When SbAs (P2₁3) (carriers: electrons) is calculated with full matrix elements in PBEsol, on HSE06's bands (remark: not converged), the μe from full e–ph matrix elements is 170 cm²/Vs.
When SrIn₂Se₂S₂ (F222) is calculated with DD-r2SCANH with spin-orbit coupling, the computed band-gap energy is 3.42 eV.
We ran r2SCAN on CrSi2-type NbGe₂ and found that its computed band-gap energy is 0.00 eV. Experimentally, NbGe2 (P6222) has a band gap of 0 eV (a metal, no gap).
We ran r2SCAN on LaHg3P3 (P63/mmc) and found that its formation energy is -0.41 eV atom⁻¹.